DFT results

Q: What does evGW@r2SCAN give for a Zn_Mo center in MoO3-II in P21/m, No. 11 (Zn doping level: 25%) (remark: doubtful)?
A: The theoretical largest spacing between adjacent energy levels near the Fermi level is 1.566 eV.
Experimentally, undoped MoO3 (orthorhombic alpha-MoO3, Pnma) has a band gap of 3.2 eV.

Q: What does DFT-LDA give for MgZr6Bi2 in P-62m (remark: doubtful: it includes the strain energy of another functional's geometry)?
A: The E_form is -0.16 eV atom⁻¹.

Q: What does optB88-vdW give for a Bi_Zr center in N3Ti2Zr in P-3m1, No. 164 (substituted fraction x = 1/8) (remark: doubtful: it includes the strain energy of another functional's geometry)?
A: The ΔE_sub is 8.38 eV.

Q: What does DFT (r2SCAN) give for a (100)-oriented slab of Ni2PtTi2 (roughly 10 angstroms thick, using the ordered phase's crystallographic axes)?
A: The electron work function is 3.95 eV.

Task: estimate the hybrid DFT (HSE06) result for vanadium replacing germanium in α-GeTe (substituted fraction x = 1/16) (remark: doubtful: it includes the strain energy of another functional's geometry).
Answer: ΔE_sub -1.47 eV

Q: What does DFT (r2SCAN) give for Cd substituting for Zr in Zr3Zn3N in Fd-3m (1 in 12)?
A: The N(E) within ~0.4 eV of EF is 0.540 states/eV per atom.

Task: estimate the DFT (r2SCAN) result for PbSe4Sn3 in Cmmm, No. 65.
Answer: E_form -0.47 eV atom⁻¹

Task: estimate the DFT (r2SCAN) result for La3ScZn4 in P4/mmm, No. 123.
Answer: cell parameter a 3.583 Å, unit-cell edge length c 15.08 Å, D_calc 6.204 g/cm^3, average nearest-neighbor distance 3.081 Å and shortest interatomic contact 2.812 Å

Q: What does DFT-LDA give for the (110) surface of MgZrZn2 in P4/mmm (10.9 Å film)?
A: The N(E) within ~0.2 eV of EF is 0.709 states/eV per atom.

Q: What does rev-vdW-DF2 give for a Hg_Ga center in Ga2OTi3 in P4132, No. 213 (substituted fraction x = 1/8)?
A: The N(E) within ~0.4 eV of EF is 0.574 states/eV per atom.

Q: What does PET-OMAD-S (machine-learned potential) give for the (11-20) Hf2N3Y surface in P-3m1, No. 164 (thickness t = 4.9 Å)?
A: The E_surf is 2.81 J m-2.

Task: estimate the hybrid DFT (HSE06) result for the (100) HgS3Sn2 surface in I4/mmm, No. 139 (thickness t = 8.1 Å).
Answer: ionization energy 5.25 eV

Task: estimate the DFT (r2SCAN) result for CoNi3 in P-6m2, No. 187.
Answer: N(E) within ~0.4 eV of EF 1.155 states/eV per atom, spin polarization around the Fermi energy -73.34 % and largest local magnetic moment (spin contribution) 1.964 μ_B
Experimentally, CoNi3 (alloy, Fm-3m) has an ordered moment of 1.9 μB (for Co, neutron diffuse scattering).

Q: What does DFT (r2SCAN) give for a Cu_V center in A15 GeV3 (substituted fraction x = 1/24)?
A: The N(E) within ~0.4 eV of EF is 0.978 states/eV per atom.

Q: What does DFT (r2SCAN) give for the (010) Ag5In2Sn2 surface in P-1, No. 2 (thickness t = 15.2 Å)?
A: The E_surf is 0.58 J m-2.

Q: What does DD-r2SCANH give for ordered In0.5Al0.5S0.25Se0.75 in Pm, No. 6?
A: The theoretical band gap Eg is 2.22 eV.